Computed values

Within r2SCAN, hexagonal Al3 Ir1 (space group P6_3/mmc) is found to have a cell volume per atom of 15.3 Å3/atom.
half-Heusler lithium zinc phosphide was studied in PBEsol, where its cell volume per atom equals 15.3 Å3/atom. Experiment gives it a volume of 16.08 Å³/atom (diffraction).
Within PBE, B2 RuZr is found to have a cell volume per atom of 17.5 Å3/atom. Experimentally, it has a volume of 17.16 Å³/atom (diffraction).
Within LDA, B2 cobalt aluminide (at 12 GPa) is found to have a cell volume per atom of 10.3 Å3/atom.